Task: estimate the DD-RSH-CAM result for BiGaO3 (bismuth gallium oxide) (space group Cm).
Answer: theoretical band gap 4.2 eV

Q: What does GGA-PBEsol give for CuSnSb (copper tin antimonide) (space group F-43m)?
A: The shear modulus (Hill average) is 32.18 GPa, the Young's modulus (Hill average) is 84.44 GPa, the elastic constant C11 is 150.2 GPa, the elastic constant C12 is 37.07 GPa, the elastic constant C44 is 21.65 GPa and the Poisson's ratio (Hill average) is 0.312.

Q: What does HLE17 give for a S-for-O substitution (site 2 of 6) in ε-Ag2V4O11 (space group C2/m) (9.09% S doping)?
A: The theoretical widest gap near the Fermi level is 0.511 eV and the theoretical gap between filled and empty levels is 0.511 eV.
When Ag2V4O11 (C2/m) is measured, the band gap is 2.0 eV (nanostructure, diffuse reflectance).

Q: What does GGA-PBEsol give for the (111) surface of Fr2PdBr6 (francium palladium bromide) (space group Fm-3m) (slab thickness = 6.2 Å)?
A: The electron affinity is 4.9 eV.

Q: What does HSE06 give for Cs2Li3Br5 (cesium lithium bromide) (space group C2/m)?
A: The formation energy is -1.8 eV per atom.

Q: What does GGA-PBEsol give for Mg4Ag4Bi3Sb (space group I4mm)?
A: The volume is 23 Å³ per atom.

Task: estimate the r²SCAN result for the (100) surface of W-Mo compound W6Mo (space group C2/m) (slab thickness = 9.0 Å).
Answer: surface energy 3.7 J/m²

Task: estimate the revM11 result for a neutral I-on-Br antisite defect in Y2O2BrI (space group P4mm) (supercell size: 48 atoms).
Answer: theoretical widest gap near the Fermi level 9.090 eV and theoretical gap between filled and empty levels 9.090 eV

Task: estimate the MS-B86bl result for the Hf-Zr-Ni-Ga compound Hf2ZrNi3Ga3 (space group Amm2) (remark: doubtful: it includes the strain energy of another functional's geometry).
Answer: energy of mixing from HfNiGa and ZrNiGa in the P-62m structure 0.693 meV/atom

Q: What does HSE06 give for the (11-20) surface of YZnAsO (space group R-3m) (5.9 Å film)?
A: The theoretical smallest direct gap is 1.828 eV.
As measured, bulk YZnAsO (P4/nmm) has a band gap of 1.9 eV (optical).

Q: What does r2SCAN+rVV10 give for Zn substituting for Ge in Mn2PtGe (space group P4/mmm) (1 in 8) (remark: doubtful: it includes the strain energy of another functional's geometry)?
A: The substitution energy is -0.2 eV.

Q: What does HSE06 give for a neutral missing Cu atom in Pt-Cu-Al compound Pt2CuAl2 (space group P4/mbm) (pure-element reservoirs, 30-atom supercell) (remark: doubtful: it includes the strain energy of another functional's geometry)?
A: The formation energy is 0.6 eV.

Q: What does r²SCAN give for the (110) surface of BaSrSi (barium strontium silicide) (space group F-43m) (slab thickness = 5.5 Å)?
A: The electron affinity is 2.1 eV.

Task: estimate the BEEF-vdW result for a neutral Ni-on-Ag antisite defect in Ni-Ag compound Ni7Ag2 (space group P-31m) (supercell size: 27 atoms).
Answer: density of states within about 0.4 eV of the Fermi level 1.505 states/eV per atom, spin polarisation near the Fermi level -68.53 %, net spin moment of the cell 12.57 μB and largest spin moment on one atom 0.643 μB

Task: estimate the GGA-PBEsol result for Ba3SrPd2Ag6Ga8 (space group Fmm2).
Answer: formation energy -0.4 eV per atom

Q: What does r2SCAN+D3(BJ)-ATM give for the (10-11) surface of YScO3 (yttrium scandium oxide) (space group R-3) (slab thickness = 13.6 Å)?
A: The ionization potential is 4.8 eV.